- γ-indium monoselenide, -2.4% uniaxial deformation along [112̄0]: r2SCAN+D3(BJ) lattice parameter c 25.46 angstrom, ρ 5.504 g/cc, mean nearest-neighbour distance 2.633 angstrom, shortest bond length from In to its first coordination sphere 2.633 angstrom, maximum distance from In to its first-shell neighbors 2.785 angstrom, average Poisson strain 0.645 %; vs measured: InSe (γ-3R, R3m): c = 25 Å (single crystal, undoped, melt-grown, convergent beam electron diffraction); unstrained InSe (rhombohedral, R3m): density = 5.59 g/cm³
- magnesium cyanamide (R3̄m, no. 166), -1.6% uniaxial deformation along [112̄0]: HSE06 lattice parameter c 14.13 angstrom, ρ 2.478 g/cc, mean nearest-neighbour distance 1.462 angstrom, shortest bond length from N to its first coordination sphere 1.221 angstrom, maximum distance from N to its first-shell neighbors 1.221 angstrom, average Poisson strain 0.318 %; vs measured: unstrained MgCN2 (R-3m): a = 3.273, c = 14.128 Å (powder X-ray diffraction)
- scandium oxybromide (P4/nmm, no. 129): r²SCAN (remark: doubtful: two programs disagree under PBEsol) lattice parameter c 8.636 angstrom
- stannous oxide (Pmn2₁, no. 31): r2SCAN+rVV10 (remark: doubtful) lattice parameter c 3.997 angstrom
- Ru₃RhSn₈ (P422, no. 89), +1% biaxial strain parallel to (100): GGA-PBEsol lattice parameter c 5.750 angstrom, ρ 9.616 g/cc, mean nearest-neighbour distance 2.778 angstrom, shortest bond length from Sn to its first coordination sphere 2.769 angstrom, maximum distance from Sn to its first-shell neighbors 3.583 angstrom, (100) out-of-plane strain -0.710 %
- AlGaSnI₆ (R3, no. 146), +0.5% uniaxial deformation along [11̄00]: r2SCAN+D3(BJ) lattice parameter c 23.39 angstrom, ρ 4.386 g/cc, mean nearest-neighbour distance 2.628 angstrom, shortest bond length from I to its first coordination sphere 2.559 angstrom, maximum distance from I to its first-shell neighbors 2.665 angstrom, average Poisson strain -0.116 %
- NaSbSe₂ (R3̄m, no. 166), -0.75% biaxial strain parallel to (112̄0): HSE06 lattice parameter c 21.00 angstrom, ρ 4.922 g/cc, mean nearest-neighbour distance 2.903 angstrom, shortest bond length from Na to its first coordination sphere 3.004 angstrom, maximum distance from Na to its first-shell neighbors 3.029 angstrom, (112̄0) out-of-plane strain 0.416 %; vs measured: unstrained NaSbSe2 (β, NaCl type, high-temperature modification, Fm-3m): density = 4.68 g/cm³ (directly measured, not X-ray density)
- CaCu5-type SrPt₅, +1.2% biaxial strain parallel to (101̄0): r²SCAN lattice parameter c 4.411 angstrom, ρ 15.55 g/cc, mean nearest-neighbour distance 2.771 angstrom, shortest bond length from Sr to its first coordination sphere 3.112 angstrom, maximum distance from Sr to its first-shell neighbors 3.531 angstrom, (101̄0) out-of-plane strain -1.130 %; vs measured: unstrained SrPt5 (Cu5Ca type, P6/mmm): density = 16.14 g/cm³; unstrained SrPt5 (P6/mmm): a = 5.39, c = 4.37 Å (quoted from Pearson's handbooks)
- Mo₂RuIr₅Al₄ (I4/mmm, no. 139), -1.6% uniaxial deformation along [100]: r²SCAN lattice parameter c 19.96 angstrom, ρ 13.75 g/cc, mean nearest-neighbour distance 2.574 angstrom, shortest bond length from Al to its first coordination sphere 2.522 angstrom, maximum distance from Al to its first-shell neighbors 3.051 angstrom, average Poisson strain 0.488 %
- MgAg2SnTe4 (I-4), -2.4% uniaxial strain along [100]: HSE06 lattice parameter c 12.89 angstrom, ρ 5.370 g/cc, mean nearest-neighbour distance 2.783 angstrom, shortest bond length from Mg to its first coordination sphere 2.794 angstrom, maximum distance from Mg to its first-shell neighbors 2.794 angstrom, average Poisson strain 0.966 %
- sodium hexachloroplumbate (P3̄m1, no. 164): HSE06 (remark: doubtful: two programs disagree under PBEsol) lattice parameter c 6.810 angstrom
- B₃As₂Sb (P3m1, no. 156), -1.5% biaxial strain parallel to (101̄0): r²SCAN lattice parameter c 8.458 angstrom, ρ 5.678 g/cc, mean nearest-neighbour distance 2.073 angstrom, shortest bond length from As to its first coordination sphere 2.029 angstrom, maximum distance from As to its first-shell neighbors 2.129 angstrom, (101̄0) out-of-plane strain 0.499 %
- CaCu₂Si₂ (Fmmm, no. 69): GGA-PBEsol lattice parameter c 9.799 angstrom, ρ 4.695 g/cc, mean nearest-neighbour distance 2.509 angstrom, mean Ca–neighbor distance (16 nearest neighbors) 3.121 angstrom
- Ta₂AlC MAX phase (P6₃/mmc, no. 194), +2.4% biaxial strain parallel to (101̄0): r²SCAN lattice parameter c 14.26 angstrom, ρ 11.32 g/cc, mean nearest-neighbour distance 2.355 angstrom, shortest bond length from Ta to its first coordination sphere 2.173 angstrom, maximum distance from Ta to its first-shell neighbors 2.200 angstrom, (101̄0) out-of-plane strain -1.652 %; vs measured: unstrained Ta2AlC (P63/mmc): a = 3.079, c = 13.854 Å (polycrystal, experiment), density = 11.82 g/cm³ (theoretical density from lattice parameters)
- Sn₂ZrSiO₆ (R3, no. 146): r2SCAN+rVV10 (remark: doubtful: two programs disagree under rVV10) lattice parameter c 20.40 angstrom
- SiGe (P6₃mc, no. 186), -0.5% biaxial strain parallel to (101̄0): HSE06 lattice parameter c 12.80 angstrom, ρ 3.945 g/cc, mean nearest-neighbour distance 2.392 angstrom, shortest bond length from Ge to its first coordination sphere 2.390 angstrom, maximum distance from Ge to its first-shell neighbors 2.411 angstrom, (101̄0) out-of-plane strain 0.221 %